DFT results

At the DFT-r2SCAN level, a (010) film of Ti2SiGe (about 7 Å thick (on the ordered crystal's own axes), with Pb for the outermost Ge) shows an electron work function of 4.17 eV. According to DFT-PBE, the neutral Li interstitial (Li_i) in ordered Sn0.2Si0.8C [#156] (supercell size: 30 atoms) has a maximum change in position of a host atom of 0.080 angstrom. According to rVV10, an isolated sheet of tin copper oxide SnCuO2 [#99] (4L) (remark: doubtful) has a cleavage energy of 0.47 J m-2. According to DFT-PBE, a C atom occupying a N lattice site (C_N) (site 4 of 4) in ordered Al0.5In0.5N [#8] (substituted fraction x = 1/16) has a substitution energy E_sub of 3.41 eV. According to optB88-vdW, a sheet of ZnTiSb2 [R3m] (2 layers) (remark: doubtful) has an ionization potential (IP) of 4.56 eV. At the SevenNet-0+D3(BJ) (machine-learned potential) level, a neutral Sc vacancy in Sc2InN3 [I4/mmm] (30-atom cell, from the pure elements) shows an energy of formation of 7.50 eV. According to rev-vdW-DF2, the (010) surface of TaW3 [Cmmm] (9.0 Å film) has a theoretical band gap of 0.00 eV. According to DFT-PBEsol, GeSi15 [Amm2] has a unit cell dimension a of 7.713 angstrom, a cell parameter along the b axis of 7.713 angstrom and a cell parameter along the c axis of 10.88 angstrom. According to DFT (LDA), hcp lead(10-10) surface [#194] (d_slab = 12.0 Å) has a theoretical band gap of 0.00 eV. Experiment gives bulk Pb (Fm-3m) a band gap of 0 eV (a metal, no gap). According to HSE06@PBE, alpha-lead fluoride has a theoretical band gap of 5.55 eV. Experiment gives PbF2 (phase not stated) a band gap of 5.8 eV (300 K). According to DFT-r2SCAN, CCsNS(100) surface [#62] (d_slab = 8.2 Å) has a conduction band minimum below the vacuum level of 0.91 eV. According to DFT-PBEsol, ordered W0.75Mo0.25Si2(010) surface [#71] (d_slab = 11.7 Å) has a theoretical band gap of 0.00 eV.